Calculated properties

Experimentally, RhGa3 (P42/mnm) has a = 6.481, c = 6.527 Å (powder XRD). the Rh-Ga compound RhGa3 (P4_2/mnm, #136) was studied in revPBE+D3, where its unit-cell parameter a equals 6.488 Å and its cell parameter along the c axis equals 6.466 Å. As measured, RhGe (Pnma) has a volume of 15.01 Å³/atom (diffraction). rhodium germanide (RhGe) (Pnma, #62) was studied in HSE06+D3, where its mean atomic volume equals 14.2 Å³ per atom. InSb2S4Cl (C2/m, #12) was studied in r2SCAN+D3, where its E_f equals -0.62 eV/atom. As measured, DyVO4 (I41/amd) has a band gap of 3.72 eV (powder, diffuse reflectance). zircon DyVO4 (geometry optimized with r2SCAN) was studied in LAK (remark: 4f levels left out), where its calculated lowest direct bandgap equals 3.46 eV. Experimentally, Ag5SbS4 (Cmc21) has a = 7.873, b = 12.467, c = 8.583 Å (diffraction, on the paper's own axes). Within rVV10, stephanite (Ag5SbS4) is found to have a unit-cell parameter a of 7.901 Å, a lattice parameter b of 12.507 Å and a cell parameter along the c axis of 8.850 Å. Rb2In2(Te4O10)(TeO3)2 (P-1, #2) (geometry optimized with r2SCAN) was studied in QSGW with the vertex, where its calculated bandgap equals 5.78 eV. Experimentally, Cs2Cd3Te4 (Ibam) has a band gap of 2.45 eV (single crystal, direct, undoped). Within HSE06, corrected for spin-orbit coupling, Cs2Cd3Te4 (Ibam) is found to have a calculated lowest direct bandgap of 2.18 eV. C14 HfAl2 (P6_3/mmc, #194) was studied in B3LYP, where its mean atomic volume equals 17.5 Å³ per atom.